DFT results

formula	symmetry	case	functional	theoretical band gap Eg [eV]	observed
Mg4ZnIn5	P-1	-	hybrid DFT (HSE06)	0.0	-
SnSi3C2Ge2	Fmm2, #42	-	BEEF-vdW	0.0	-
WMoC	Pca21, #29	(1 0 0) facet, 12.1 Å film	DFT (r2SCAN)	0.0	-
CrB-type niobium monoboride	-	(1 0 0) facet, 9.8 Å film	hybrid DFT (HSE06)	0.0	bulk NbB (Cmcm): band gap 0 eV (a metal, no gap)